DFT results

DFT (PBE) gives a neutral I_{Ge} center in a sheet of GeI2 (36-atom cell) a geometric thickness (center to center of the outermost atoms) of 3.769 Å, an average nearest-neighbor outward relaxation at the defect site of 0.344 Å and a largest displacement of a host atom of 0.353 Å.

DFT (PBE) predicts that a B_{Si} center (site 1 of 3) in GeSi5 (No. 119) (1 in 25) (remark: doubtful: it includes the strain energy of another functional's geometry) has a substitution energy of 0.92 eV.

DFT-LDA gives Sb4Se3Te3 (No. 6) (remark: doubtful: the gap is so narrow that the bands may be inverted) a reciprocal of the direction-averaged inverse hole effective mass of 0.470 m_e.

HSE06@PBE predicts that GeSb4SnTe8 (No. 12) (remark: doubtful: the step to a band edge, which was taken from another method's bands, may not hold here) has a calculated minimum direct band gap of 0.288 eV.

GLLB-SC gives a 2D form of BN (No. 187) (2 layers) a calculated bandgap of 7.49 eV. As measured, BN (P-6m2) has an optical gap of 6.1 eV (film, 1 layer, 10 K, deep-UV reflectance and photoluminescence).

r2SCAN meta-GGA predicts that Nb substituting for Hf in Ti2HfCN2 (P3m1) (1 in 4) has a cell length a of 3.094 Å, a c-axis lattice parameter of 7.529 Å, an average distance from the impurity site to the 6 nearest atoms of 2.228 Å and a relative change in volume per atom of -0.781 %.

DFT-LDA predicts that a P_{O} center (site 3 of 3) in O6Si2Ti (No. 5) (1 in 24) has a total spin moment ms of the cell of 1 μ_B and a maximum local spin moment of 0.868 μ_B.

PBEsol+D3(BJ) predicts that B3 MgO has an average volume per atom of 12.0 A^3/atom. In the lab, MgO (Fm-3m) shows a volume of 9.33 Å³/atom (diffraction).